First-principles data

DFT-PBEsol predicts that Sb6WO12 (R-3, #148) has an elastic Debye temperature θ_D of 219.4 K.
DFT-HSE06 predicts that chalcopyrite CuAlS2 has a lattice parameter a of 5.341 Å, a unit cell dimension c of 10.48 Å, a mass density of 3.438 g cm⁻³, an average nearest-neighbor distance ⟨d_NN⟩ of 2.280 Å, a shortest Al–X distance (X in the first shell) of 2.262 Å and a largest Al–ligand distance in the first coordination shell of 2.262 Å. In experiments on it, a = 5.31 Å (chalcopyrite, X-ray diffraction) and the density is 3.47 g/cm³ (chalcopyrite).
PET-OMAD-S (machine-learned potential) predicts that AlB4P3As2 (R3m, #160) has a cell volume per atom of 14 Å³ per atom.
PBEsol+DMFT predicts that VSn2S3Se3 (R3, #146) (+2.4% biaxial strain in the (0001) plane) has a maximum long-time d-shell magnetic moment in the paramagnetic phase of 0.355 μ_B, a maximum short-time (τ = 0) d-shell moment of 1.837 μ_B and an effective mass enhancement of 1.234.
AM05 gives HfAl2Mn3 (P4/mmm) (+5.4% shear strain between [100] and [001]) a calculated E_gap of 0.0 eV.
DFT-r2SCAN predicts that NiCoGe2Si2 (R3m, #160) has a mass density of 6.418 g cm⁻³, an average nearest-neighbor distance ⟨d_NN⟩ of 2.314 Å, a lattice parameter a of 3.869 Å, a unit cell dimension c of 19.11 Å and an average distance from the Ni site to its 8 nearest neighbors of 2.393 Å.
Stillinger-Weber (force field) predicts that Cd5SSe4 (I-4m2, #119) has a bulk modulus K of 55 GPa.
PET-OMAD-S (machine-learned potential) gives AlSc4InN6 (P3m1, #156) a shear modulus (VRH average) of 135.2 GPa, a Hill-averaged Young's modulus of 329.9 GPa, an elastic stiffness constant C11 of 388.7 GPa, an elastic stiffness constant C12 of 107.7 GPa, an elastic stiffness constant C13 of 90.21 GPa and an elastic stiffness constant C33 of 411.9 GPa.
DFT-r2SCAN gives Sn2Ge2STe3 (Pm, #6) an effective mass of electrons of 0.20 m_0.
rVV10 gives ZrTaSnS6 (P3m1, #156) a calculated E_gap of 0.0 eV.
DFT-r2SCAN predicts that Ti2C (Fd-3m, #227) has a ρ(300 K) of 28 uOhm cm.
DFT-PBEsol gives Mg5S4Se (R3m) a bulk modulus K of 55 GPa.
r2SCAN+D3(BJ) gives Ti3Se5S (P31m, #157) an electronic density of states near the Fermi level (within about 0.4 eV) of 0.291 states/eV per atom, a Γ-point frequency of the computational cell's topmost phonon branch of 338.8 cm^-1 and a mixing energy relative to TiSe2 and TiS2 in the P-3m1 structure of 0.774 meV/atom.
DFT-r2SCAN predicts that PdSb2 (Pnnm, #58) has a cell volume per atom of 24 Å³ per atom. In the lab, PdSb2 (Pa-3) shows a volume of 22.45 Å³/atom (diffraction).
r2SCAN+SOC predicts that SrCaY4Ag4Au2 (Imm2, #44) has an electronic density of states near the Fermi level (within about 0.4 eV) of 0.621 states/eV per atom and a mixing energy relative to CaY2Ag2Au and SrY2Ag2Au in the I4mm structure of 3.958 meV/atom.
HSE03 predicts that FrRuF6 (R-3m) has a magnetic moment per atom of 0.4 μB per atom.
PET-OMat-S (machine-learned potential) predicts that Zr3N4 (Fd-3m) has a cell volume per atom of 14 Å³ per atom. As measured, Zr3N4 (I-43d) has a volume of 10.94 Å³/atom (diffraction).
DFT-PBEsol predicts that Ti2SiGe3 (P3m1, #156) (remark: without LO-TO splitting) has a maximum zone-center phonon frequency (no LO-TO splitting) of 361 cm^-1.
AM05 gives LaAs2 (P21/m) a ΔE_f of -1.0 eV atom⁻¹.
HISS predicts that La3Y3InGa2Ge3 (C2, #5) (-3% biaxial strain in the (001) plane) has a calculated E_gap of 0.0 eV.
DFT-HSE06 predicts that Zn2Ge2PAs3 (C2, #5) has a cell volume per atom of 22 Å³ per atom.
DFT-PBEsol gives Z-phase TaCrN a ΔE_f of -0.9 eV atom⁻¹.
DFT-r2SCAN predicts that InGaBAlP4 (Pm, #6) has a ΔE_f of -0.3 eV atom⁻¹.
SOGGA predicts that Cu2HgSiSTe2Se (Cm, #8) (remark: without LO-TO splitting) has a maximum zone-center phonon frequency (no LO-TO splitting) of 453 cm^-1.
DFT-r2SCAN predicts that CaMgZn2Bi2N6 (P1, #1) (remark: doubtful: the gap is so narrow that the bands may be inverted) has an effective mass of electrons of 0.09 m_0.
WC gives ZrAuAg2 (Pmm2, #25) a ΔE_f of -0.2 eV atom⁻¹.
DFT-PBEsol gives La4Cu3Ge (Pmm2, #25) an electronic density of states near the Fermi level (within about 0.2 eV) of 1.103 states/eV per atom.
OFR2 gives LiMgBN2 (I-4m2, #119) a cell volume per atom of 13 Å³ per atom.
DFT-HSE06 predicts that Zr2Nb2CO3 (Cmmm, #65) has an electronic density of states near the Fermi level (within about 0.2 eV) of 0.298 states/eV per atom.
DFT-PBEsol predicts that TiV5Sb2 (P-4m2, #115) has a cell volume per atom of 15 Å³ per atom.
SevenNet-0 (machine-learned potential) gives Cs3SO4H (P-43m, #215) a lowest q = 0 optical phonon frequency ν_opt (minus sign if imaginary) of -29.79 cm^-1.
DFT-r2SCAN gives La6As3P (Cm, #8) a cell volume per atom of 34 Å³ per atom.